In the lab, unstrained CaF2 (Fm-3m) shows a volume of 13.59 Å³/atom (diffraction).
Q: What does DFT-PBEsol give for fluorite calcium difluoride (+2% [110] uniaxial strain)?
A: The mean atomic volume is 13.4 Å^3/atom.

Q: What does PET-OMat-S (machine-learned potential) give for monoclinic PbSiGe2 (C2/m, no. 12) (+3% [010] uniaxial strain)?
A: The mean atomic volume is 27.5 Å^3/atom.

Q: What does HISS give for tetragonal YMn2Ga2C (P4/mmm, no. 123)?
A: The mean atomic volume is 15.6 Å^3/atom.

Experiment gives ZrNbP (Pnma) a volume of 17.08 Å³/atom (diffraction).
Task: estimate the r2SCAN+SOC result for ZrNbP (I4/mmm).
Answer: mean atomic volume 17.3 Å^3/atom

Q: What does optB86b-vdW give for tetragonal TaVCo2Sb2 (P-4m2, no. 115)?
A: The mean atomic volume is 17.0 Å^3/atom.

Task: estimate the rev-vdW-DF2 result for ZrTiNi2Ge4 (P4mm) (at 15 GPa).
Answer: mean atomic volume 14.1 Å^3/atom

Q: What does DFT-r2SCAN give for cubic Y2CuAu (Fm-3m, no. 225)?
A: The mean atomic volume is 22.0 Å^3/atom.

Q: What does DFT-PBEsol give for tetragonal Sn3Si7 (I-4m2, no. 119) (-1.5% [110] uniaxial strain)?
A: The mean atomic volume is 23.6 Å^3/atom.

Task: estimate the DFT-HSE06 result for tetragonal NbNi2Zn3 (P4/mmm, no. 123).
Answer: mean atomic volume 13.2 Å^3/atom

Q: What does DFT-r2SCAN give for orthorhombic Ge2Sn4SiC (Amm2, no. 38) (-0.8% [100] uniaxial strain)?
A: The mean atomic volume is 25.0 Å^3/atom.

Task: estimate the DFT-r2SCAN result for hexagonal TiCo5 (P-62m, no. 189) (remark: doubtful).
Answer: mean atomic volume 11.3 Å^3/atom

Q: What does DFT (LDA) give for NaTi2BiO6 (R3)?
A: The mean atomic volume is 11.3 Å^3/atom.

Q: What does PET-OMAD-S (machine-learned potential) give for La6Ga2NO (Fm-3m)?
A: The mean atomic volume is 25.1 Å^3/atom.

When MgO (Fm-3m) is measured, the volume is 9.34 Å³/atom (300 K, diffraction).
Task: estimate the DFT (LDA) result for rock-salt magnesium monoxide.
Answer: mean atomic volume 9.2 Å^3/atom

Q: What does DFT-PBEsol give for Ba4Tl3InBi4 (Cm)?
A: The mean atomic volume is 38.6 Å^3/atom.

Q: What does DFT-PBEsol give for monoclinic LiAlSe2O8 (C2/m, no. 12)?
A: The mean atomic volume is 11.8 Å^3/atom.